Simulation summary

compound & space group & case & functional & remark & result & observed \\
\hline
tetragonal HfSnO4 & P4/mmm & - & revPBE & - & theoretical E_gap 1.01 eV & - \\
rhombohedral ordered Cd0.5Hg0.5S0.5Te0.5 & R3m & - & MACE-MPA-0 (machine-learned potential) & without LO-TO splitting & maximum zone-center phonon frequency (no LO-TO splitting) 222 cm^-1 & - \\
cubic barium zirconate & Pm-3m & biaxially strained by -3% in the (001) plane & RPBE & - & cell volume per atom 14.8 Å3/atom & unstrained BaZrO3 (Pm-3m): volume 14.73 Å³/atom (diffraction) \\
hexagonal ordered CuTe0.5Se0.5 & P-6m2 & - & revPBE & - & lowest q = 0 optical phonon frequency ν_opt (minus sign if imaginary) 73.99 cm^-1 & - \\
tetragonal ordered Ba0.5Sr0.5HfO3 & P4/mmm & at a pressure of 9 GPa & GGA-PBE & - & theoretical smallest direct gap 3.971 eV & - \\
hexagonal Ge3Hf3N8 & P-6 & - & HSE06@PBE & - & theoretical E_gap 2.73 eV & - \\
monoclinic K3GaSe3 & P21/c & biaxially strained by -1.5% in the (010) plane & MACE-MPA-0+D3(BJ) (machine-learned potential) & - & energy relative to the unstrained structure 2.066 meV/atom; half-trace of the in-plane stress tensor (compression negative) -0.750 GPa & - \\
orthorhombic FeIr2Sn3 & Cmmm & - & MACE-MPA-0 (machine-learned potential) & - & formation energy -0.13 eV atom⁻¹ & - \\
trigonal ordered Ta0.5Nb0.5C & P3m1 & in the TaNbN2 lattice & r²SCAN & - & DOS near E_F (about ±0.2 eV) 0.612 states/eV per atom; mean carrier speed at the Fermi energy 4.216 10⁵ m/s & - \\
ScIn3Al2N6 & Cm & - & GGA-PBEsol & - & lattice parameter along the a axis 12.38 Å; cell length b 3.364 Å; c 8.004 Å; mass density 5.424 g/cm³; average nearest-neighbor distance 1.983 Å; β (conventional cell) 104.3 ° & - \\
TiMo3S6Se2 & - & sheet & GGA-PBE & - & lattice parameter along the a axis 6.542 Å; cell length b 11.32 Å; average nearest-neighbor distance 2.434 Å; z_max − z_min of the atomic positions 3.256 Å; min. Mo–1NN distance 2.406 Å; longest Mo bond length in the first coordination shell 2.554 Å & - \\
rhombohedral octalithium plumbate & R-3 & at a pressure of 2.5 GPa & GGA-PBEsol & - & cell volume per atom 9.0 Å3/atom & Li8PbO6 (R-3) at ambient pressure: volume 9.24 Å³/atom (diffraction) \\